When Na2H2SbCl [Pm] is calculated with PBE, the lattice constant a is 4.337 Å, the b-axis lattice constant is 4.031 Å, the lattice constant c is 8.019 Å, the density is 2.436 g/cm3, the mean nearest-neighbour distance is 2.249 Å and the ∠(a, c) of the conventional cell is 93.79 degrees.
We ran PBEsol on Zn4SSe2Te [Pmm2] (+1% uniaxial strain along [100]) and found that its lattice constant a is 4.061 Å, its b-axis lattice constant is 4.020 Å, its lattice constant c is 11.21 Å, its density is 5.257 g/cm3, its mean nearest-neighbour distance is 2.434 Å and its minimum distance from Zn to its nearest neighbors is 2.367 Å.
When Ti2TaVGe2Si6 [C2] (-2% uniaxial strain along [010]) is calculated with PBEsol, the lattice constant a is 8.576 Å, the b-axis lattice constant is 8.068 Å, the lattice constant c is 4.773 Å, the density is 6.450 g/cm3, the mean nearest-neighbour distance is 2.525 Å and the minimum distance from Si to its nearest neighbors is 2.494 Å.
When Ti2CoNiGe2 [Pmn21] (+1.2% biaxial strain in the (001) plane) is calculated with PBE, the lattice constant a is 3.811 Å, the b-axis lattice constant is 6.330 Å, the lattice constant c is 7.039 Å, the density is 7.015 g/cm3, the mean nearest-neighbour distance is 2.460 Å and the minimum distance from Co to its nearest neighbors is 2.370 Å.
We ran PBE on Mn2Ta2O7 [Fd-3m] (spins ferromagnetic) and found that its lattice constant a is 10.35 Å, its density is 6.999 g/cm3 and its mean nearest-neighbour distance is 2.048 Å.
We ran PBEsol on Sr2ZrSnO6 [P4/m] (+1% biaxial strain in the (001) plane) and found that its lattice constant a is 5.758 Å, its lattice constant c is 4.122 Å, its density is 5.846 g/cm3, its mean nearest-neighbour distance is 2.177 Å, its minimum distance from Sn to its nearest neighbors is 2.061 Å and its d_max from Sn to its first coordination shell is 2.063 Å.
When Ta2VSi6 [C222] (+1.5% biaxial strain in the (001) plane) is calculated with PBE, the lattice constant a is 4.787 Å, the b-axis lattice constant is 8.399 Å, the lattice constant c is 6.498 Å, the density is 7.389 g/cm3, the mean nearest-neighbour distance is 2.540 Å and the minimum distance from Si to its nearest neighbors is 2.518 Å.
We ran r²SCAN on Sn2Ge3Si7 [Cm] and found that its lattice constant a is 20.96 Å, its b-axis lattice constant is 3.959 Å, its lattice constant c is 6.595 Å, its density is 3.955 g/cm3, its mean nearest-neighbour distance is 2.420 Å and its ∠(a, c) of the conventional cell is 90.13 degrees.
When CoNiAl2 [P4/mmm] (at 4 GPa) is calculated with LDA, the lattice constant a is 2.780 Å, the lattice constant c is 5.656 Å, the density is 6.518 g/cm3, the mean nearest-neighbour distance is 2.416 Å, the minimum distance from Ni to its nearest neighbors is 2.433 Å and the d_max from Ni to its first coordination shell is 2.433 Å.
When TiSiC2 [P3m1] (-2% uniaxial strain along [0001]) is calculated with PBE, the lattice constant a is 3.217 Å, the lattice constant c is 10.44 Å, the density is 3.549 g/cm3, the mean nearest-neighbour distance is 1.935 Å, the minimum distance from Si to its nearest neighbors is 1.882 Å and the d_max from Si to its first coordination shell is 1.947 Å.
When ErCr6In6 [Cmmm] is calculated with PBE, the lattice constant a is 5.828 Å, the b-axis lattice constant is 9.207 Å and the lattice constant c is 9.478 Å.
When K2AuSbCl6 [Fm-3m] is calculated with r²SCAN, the lattice constant a is 10.57 Å, the density is 3.429 g/cm3 and the mean nearest-neighbour distance is 2.857 Å.
We ran PBEsol on SrSnO3 [R-3] (-3% uniaxial strain along [0001]) and found that its lattice constant a is 5.648 Å, its lattice constant c is 15.61 Å, its density is 5.876 g/cm3, its mean nearest-neighbour distance is 2.138 Å, its minimum distance from Sn to its nearest neighbors is 2.071 Å and its d_max from Sn to its first coordination shell is 2.131 Å. In experiments on unstrained SrSnO3 (orthorhombic, Pnma), the density is 6.56 g/cm³ (powder, X-ray density).
We ran rev-vdW-DF2 on Ge2As2Te5 [P-3m1] (at 1.5 GPa) and found that its lattice constant a is 4.121 Å, its lattice constant c is 16.38 Å, its density is 6.431 g/cm3, its mean nearest-neighbour distance is 2.897 Å, its minimum distance from As to its nearest neighbors is 2.847 Å and its d_max from As to its first coordination shell is 3.006 Å. Experiment gives Ge2As2Te5 (trigonal, P-3m1) at ambient pressure a = 4.084, c = 17.01 Å and a density of 6.3 g/cm³ (X-ray density).
When NbTiMoN3 [Amm2] (-1.6% biaxial strain in the (001) plane) is calculated with r²SCAN, the lattice constant a is 2.761 Å, the b-axis lattice constant is 2.863 Å, the lattice constant c is 15.11 Å, the density is 7.751 g/cm3, the mean nearest-neighbour distance is 2.158 Å and the minimum distance from Nb to its nearest neighbors is 2.175 Å.
We ran r²SCAN on HfTaN [Pm] (Pm order with 50% unlike pairs) and found that its lattice constant a is 5.558 Å, its b-axis lattice constant is 3.075 Å, its lattice constant c is 9.929 Å, its density is 14.62 g/cm3, its mean nearest-neighbour distance is 2.182 Å and its ∠(a, c) of the conventional cell is 90.23 degrees.
We ran r²SCAN on Ge2SiN4 [Cc] (-1% uniaxial strain along [010]) and found that its lattice constant a is 6.757 Å, its b-axis lattice constant is 9.352 Å, its lattice constant c is 5.788 Å, its density is 5.121 g/cm3, its mean nearest-neighbour distance is 1.776 Å and its minimum distance from N to its nearest neighbors is 1.736 Å.
We ran PBE+U on RbMnInF6 [Imma] and found that its lattice constant a is 7.663 Å, its b-axis lattice constant is 7.975 Å and its lattice constant c is 11.20 Å.
We ran PBEsol on In3Al3N2As4 [P3m1] (at 1 GPa) and found that its lattice constant a is 3.836 Å, its lattice constant c is 19.38 Å, its density is 5.064 g/cm3, its mean nearest-neighbour distance is 2.277 Å, its minimum distance from Al to its nearest neighbors is 1.877 Å and its d_max from Al to its first coordination shell is 2.450 Å.
We ran PBE on GaAl2N3 [P3m1] (-0.5% biaxial strain in the (0001) plane) and found that its lattice constant a is 3.142 Å, its lattice constant c is 15.33 Å, its density is 4.199 g/cm3, its mean nearest-neighbour distance is 1.915 Å, its minimum distance from N to its nearest neighbors is 1.907 Å and its d_max from N to its first coordination shell is 1.987 Å.
When Heusler TiFe2Sn is calculated with PBEsol, the lattice constant a is 5.959 Å, the density is 8.737 g/cm3, the mean nearest-neighbour distance is 2.580 Å, the minimum distance from Sn to its nearest neighbors is 2.580 Å and the d_max from Sn to its first coordination shell is 2.580 Å. Experimentally, it has a = 6.063 Å (powder, 295 K).
We ran PBE+D3(BJ) on CrVS4 [P2/m] (+1% biaxial strain in the (001) plane) and found that its lattice constant a is 5.473 Å, its b-axis lattice constant is 3.230 Å, its lattice constant c is 5.527 Å, its density is 3.929 g/cm3, its mean nearest-neighbour distance is 2.326 Å and its minimum distance from V to its nearest neighbors is 2.326 Å.
When Mo3WS8 [Imm2] (+1.5% uniaxial strain along [100]) is calculated with PBE+D3(BJ), the lattice constant a is 3.197 Å, the b-axis lattice constant is 24.12 Å, the lattice constant c is 5.437 Å, the density is 5.768 g/cm3, the mean nearest-neighbour distance is 2.397 Å and the minimum distance from W to its nearest neighbors is 2.395 Å.
When La2TiO5 [Pnma] (+1.6% uniaxial strain along [100]) is calculated with r²SCAN, the lattice constant a is 11.21 Å, the b-axis lattice constant is 3.914 Å, the lattice constant c is 11.35 Å, the density is 5.415 g/cm3, the mean nearest-neighbour distance is 2.075 Å and the minimum distance from Ti to its nearest neighbors is 1.792 Å. Experimentally, La2TiO5 (Pnma) has a = 11.009, b = 3.943, c = 11.406 Å (diffraction, on the paper's own axes). Experimentally, unstrained La2TiO5 (Pnma) has a density of 5500 kg/m³.